How well do first-principles methods describe NdVO3 (Pm-3m)?

Volume: calculated: SevenNet-l3i5 (machine-learned potential) 12.13 Å³/atom; GGA-PBEsol 11.01 Å³/atom; MACE-MPA-0 (machine-learned potential) 12.22 Å³/atom | lab: 11.77 Å³/atom (diffraction)
Lattice constant a: calculated: GGA-PBEsol 3.804 Å | lab: 3.89 Å (diffraction)